{"formula": "In2AlAs3", "sg": "I-4m2", "case": "-1.2% biaxial strain in the (110) plane", "xc": "GGA-PBE", "unit-cell edge length a [Å]": 4.261, "lattice parameter c [Å]": 17.89, "calculated density [g cm⁻³]": 4.921, "mean nearest-neighbor separation [Å]": 2.576, "minimum distance from In to its nearest neighbors [Å]": 2.645, "distance from In to its farthest first-shell neighbor [Å]": 2.655}
{"formula": "Na3Sb", "sg": "Pmm2", "xc": "r²SCAN", "unit-cell edge length a [Å]": 3.448, "length of lattice vector b [Å]": 5.411, "lattice parameter c [Å]": 6.063, "calculated density [g cm⁻³]": 2.800, "mean nearest-neighbor separation [Å]": 3.254, "minimum distance from Na to its nearest neighbors [Å]": 3.209, "experimental value": "Na3Sb (Na3As type, P63/mmc): density = 2.67 g/cm³"}
{"formula": "8H-ZnS", "case": "+4.5% uniaxial strain along [0001]", "xc": "GGA-PBE", "unit-cell edge length a [Å]": 3.813, "lattice parameter c [Å]": 26.29, "calculated density [g cm⁻³]": 3.911, "mean nearest-neighbor separation [Å]": 2.367, "minimum distance from S to its nearest neighbors [Å]": 2.366, "distance from S to its farthest first-shell neighbor [Å]": 2.421, "experimental value": "unstrained ZnS (8H, P63mc): a = 3.82, c = 24.96 Å; unstrained ZnS (phase not stated): density = 4.079 g/cm³ (300 K)"}
{"formula": "Bi2O2Te", "sg": "R3m", "case": "at 8 GPa", "xc": "rev-vdW-DF2", "unit-cell edge length a [Å]": 3.805, "lattice parameter c [Å]": 22.83, "calculated density [g cm⁻³]": 10.05, "mean nearest-neighbor separation [Å]": 2.526, "minimum distance from Te to its nearest neighbors [Å]": 2.935, "distance from Te to its farthest first-shell neighbor [Å]": 2.935}
{"formula": "Tb3Co3Ga", "sg": "Cmcm", "xc": "GGA-PBE", "unit-cell edge length a [Å]": 4.125, "length of lattice vector b [Å]": 9.946, "lattice parameter c [Å]": 12.93, "experimental value": "a = 4.109, b = 10.07, c = 13.07 Å (on the paper's own axes)"}
{"formula": "NbWO4", "sg": "Cmmm", "case": "-1.5% uniaxial strain along [100]", "xc": "GGA-PBEsol", "unit-cell edge length a [Å]": 6.878, "length of lattice vector b [Å]": 7.035, "lattice parameter c [Å]": 2.786, "calculated density [g cm⁻³]": 8.397, "mean nearest-neighbor separation [Å]": 1.983, "minimum distance from W to its nearest neighbors [Å]": 1.938}
{"formula": "Hf3S4Se2", "sg": "P-3m1", "xc": "PBE+D3(BJ)", "unit-cell edge length a [Å]": 3.638, "lattice parameter c [Å]": 17.59, "calculated density [g cm⁻³]": 6.767, "mean nearest-neighbor separation [Å]": 2.565, "minimum distance from Se to its nearest neighbors [Å]": 2.665, "distance from Se to its farthest first-shell neighbor [Å]": 2.665}
{"formula": "LaYAl2O6", "sg": "I-42m", "xc": "GGA-PBE", "unit-cell edge length a [Å]": 5.317, "lattice parameter c [Å]": 7.601, "calculated density [g cm⁻³]": 5.838, "mean nearest-neighbor separation [Å]": 2.012, "minimum distance from Y to its nearest neighbors [Å]": 2.350, "distance from Y to its farthest first-shell neighbor [Å]": 2.350}
{"formula": "W2TeO9", "sg": "Cmmm", "case": "-2.4% uniaxial strain along [100]", "xc": "GGA-PBE", "unit-cell edge length a [Å]": 7.255, "length of lattice vector b [Å]": 12.85, "lattice parameter c [Å]": 3.829, "calculated density [g cm⁻³]": 5.948, "mean nearest-neighbor separation [Å]": 1.903, "minimum distance from Te to its nearest neighbors [Å]": 1.914}
{"formula": "KNbO3", "sg": "P4mm", "xc": "GGA-PBEsol", "unit-cell edge length a [Å]": 3.969, "lattice parameter c [Å]": 4.060, "calculated density [g cm⁻³]": 4.673, "mean nearest-neighbor separation [Å]": 2.096, "minimum distance from K to its nearest neighbors [Å]": 2.771, "distance from K to its farthest first-shell neighbor [Å]": 2.908, "experimental value": "a = 4.002, c = 4.064 Å (tetragonal perovskite); KNbO3 (orthorhombic, Amm2): density = 4.621 g/cm³ (single crystal)"}
{"formula": "Rb3K3MnO4", "sg": "P6_3mc", "xc": "PBE+U", "unit-cell edge length a [Å]": 8.841, "lattice parameter c [Å]": 6.988}
{"formula": "Ni3Ag2CuSn2", "sg": "Pm", "xc": "GGA-PBEsol", "unit-cell edge length a [Å]": 5.328, "length of lattice vector b [Å]": 4.291, "lattice parameter c [Å]": 5.400, "calculated density [g cm⁻³]": 9.937, "mean nearest-neighbor separation [Å]": 2.573, "cell angle beta (conventional cell) [°]": 110.3}